Calculated properties

In the lab, CrB2 (P6/mmm) shows an ordered moment of 0.5 μB (hexagonal C32 (AlB2-type), single crystal, for Cr, neutron scattering). AlB2-type CrB2 [P6/mmm] was studied in HSE06, where its density of states within about 0.4 eV of the Fermi level equals 0.175 states/eV per atom, its spin polarisation near the Fermi level equals 14.39 % and its largest spin moment on one atom equals 2.470 μB.
intermetallic Ag<sub>5</sub>Al<sub>6</sub> [C2/m] was studied in HSE06, where its density of states within about 0.4 eV of the Fermi level equals 0.249 states/eV per atom.
Within HSE06, the intermetallic Au<sub>3</sub>Ag(0001) surface [P6<sub>3</sub>/mmc] (7.2 Å thin film) is found to have a work function of 5.2 eV.
A Ca atom occupying a Ba lattice site in K2NiF4-type Ba<sub>2</sub>ZrO<sub>4</sub> (sublattice concentration 1/10) was studied in HSE06 (remark: doubtful: it includes the strain energy of another functional's geometry), where its substitution energy equals 0.5 eV.
Within HSE06, a neutral H interstitial in lanthanum silver oxide (La<sub>4</sub>Ag<sub>2</sub>O) [I4/mmm] (relative to the pure elements, supercell of 35 atoms) (remark: doubtful: it includes the strain energy of another functional's geometry) is found to have a formation energy of -0.5 eV.
A Cd atom occupying a Ga lattice site (12-fold site) in intermetallic LaCu<sub>4</sub>Ga<sub>6</sub> [P-6m2] (sublattice concentration 1/18) was studied in PBEsol, where its density of states within about 0.4 eV of the Fermi level equals 0.318 states/eV per atom.
Within r2SCAN+rVV10, bismuth gallium oxide (BiGaO<sub>3</sub>) [Pmc2<sub>1</sub>] is found to have a hole mass (harmonic mean over directions) of 1.026 m_e.
NbBSe [R-3m] was studied in r2SCAN+D3(BJ), where its lattice constant a equals 3.239 Å and its lattice constant c equals 29.62 Å.
Within r2SCAN, SrRh2As2 [P21/c] is found to have a density of states within about 0.4 eV of the Fermi level of 0.392 states/eV per atom.
A Sn atom occupying an Al lattice site (12-fold site) in intermetallic IrCuAl<sub>2</sub> [Cmme] (sublattice concentration 1/24) was studied in r2SCAN+SOC, where its density of states within about 0.4 eV of the Fermi level equals 0.138 states/eV per atom.
intermetallic Sr<sub>4</sub>CaCdAl<sub>14</sub> [I-42m] was studied in SevenNet-0 (machine-learned potential), where its formation energy equals -0.2 eV/atom.
the intermetallic Sc<sub>5</sub>Co<sub>4</sub>Ga(101) surface [P4/mmm] (9.2 Å thin film) was studied in PBEsol, where its net magnetic moment equals 0.1 μB/atom.